[r2SCAN] ThNiGe (F-43m): net spin moment = 0.00 μ_B/atom
[r2SCAN] Li2CoAl2Si (P3m1): formation energy per atom = -0.20 eV per atom
[r2SCAN] SrZn2 (P6/mmm): average volume per atom = 25.0 Å³ per atom; vs measured: SrZn2 (Imma): volume 24.28 Å³/atom (diffraction)
[r2SCAN+rVV10] HfSBr2 (Immm): mass density = 5.54 g/cm³, energy above the convex hull of competing phases = 196 meV atom⁻¹, energy of cohesion = 4.64 eV per atom
[r2SCAN+rVV10] 2H-LiNbS2: larger of the average electron and hole effective masses = 0.61 m_0
[HSE06] RbNaTa2O6 (R3m): calculated E_g^dir = 3.81 eV
[rev-vdW-DF2] half-Heusler HfOsTe: mass density = 13.12 g/cm³, density of states at the Fermi energy = 0.083 per eV per atom
[r2SCAN] Zr3Te (I-4): rms electron velocity at the Fermi level = 1.55 10⁵ m/s